Simulation summary

Calculations on GaIn3Se4 [Pm] with r2SCAN+D3(BJ) yield a calculated bandgap energy of 0.70 eV.

Calculations on the (001) face of SnSiGe2 [C2/m] (7.1 Å film, hydrogen-capped) with LDA yield a calculated bandgap energy of 0.89 eV.

Calculations on Mg4S2TeSe [Pm] with PW91 yield a calculated bandgap energy of 1.70 eV.

With revTPSS, we obtain for Hf3CN2 [P2_1/m] a calculated bandgap energy of 0.00 eV.

Calculations on In3AsP2 [Cmc2_1] with PBE+D3 yield a calculated bandgap energy of 0.41 eV.

Calculations on Mo2SSe3 [P2/m] with PBE+D3(BJ) yield a calculated bandgap energy of 0.66 eV.

In experiments on GaSe (R3m), the band gap is 2.01 eV (295 K, photoluminescence peak). Calculations on γ-GaSe [R3m] with LDA yield a calculated bandgap energy of 0.74 eV.

Calculations on CoCdCl4 [C2/m] with rev-vdW-DF2 yield a calculated bandgap energy of 0.37 eV.